Simulation summary

* zinc-blende ZnTe: an optimally tuned hybrid (PBE-based) tuned fraction of short-range exact exchange 31.1 %, Wannier spread Ω of the orbital used for tuning 3.74 Å²
* Cu1 Na1 S3 Zr1 (space group Pnma, orthorhombic): DD-RSH-CAM with spin-orbit coupling offset of the lowest direct gap above the band gap calculated with DD-RSH-CAM 0.00 eV
* Cd1 Sn1 Te4 Tl2 (space group I-42m, tetragonal): r2SCAN enthalpy of formation -0.40 eV/atom
* Cu3 K1 Te2 (space group C2/m, monoclinic): r²SCAN+rVV10 mean atomic volume 22.8 Å³/atom [lab value: volume 23.66 Å³/atom (diffraction)]
* Si1 Te1 (space group R3m, rhombohedral): optB86b-vdW enthalpy of formation 0.17 eV/atom
* BaTi(PO4)2 (space group C2/m): an optimally tuned hybrid with spin-orbit coupling computed energy gap 6.01 eV [lab value: BaTi(PO4)2 (phase not stated): band gap 3.8 eV (298 K)]
* ordered Mg0.5Hg0.5SiP2 (space group I-4, tetragonal): HSE06 with spin-orbit coupling where it matters, at 300 K hole density-of-states effective mass (HSE06) 1.19 mₑ
* Ba3 Lu2 O6 (space group I4/mmm, tetragonal): r2SCAN highest Γ-point phonon frequency without LO–TO splitting 578 cm⁻¹, Raman shift of the strongest line from 120 to 400 cm⁻¹ 373 cm⁻¹, Raman scattering efficiency of the strongest peak in the 120–400 cm⁻¹ range 81.9 10⁻⁹ per cm and steradian, integrated intensity of the strongest Raman peak between 120 and 400 cm⁻¹ relative to the whole spectrum 25 %, total Raman dS/dΩ (non-LO modes, 120–400 cm⁻¹) 132.3 10⁻⁹ per cm and steradian
* Sb4 Se2 Te1 (10-14) (space group R-3m, rhombohedral): r²SCAN+D4 (remark: perhaps lowered by a distortion) specific surface energy 0.42 J/m^2
* ordered RaHf0.75Ti0.25O3 (space group P4/mmm, tetragonal), carriers: holes: HSE06 with spin-orbit coupling where it matters, at 300 K hole density-of-states effective mass (HSE06) 1.28 mₑ
* Bi2 Ca1 Mg2 (space group P-3m1, trigonal): strained cells' stresses (r²SCAN) longitudinal modulus used as AMSET input 74 GPa
* N5 Ta1 Ti4 (space group I4/m, tetragonal): r2SCAN mean atomic volume 9.7 Å³/atom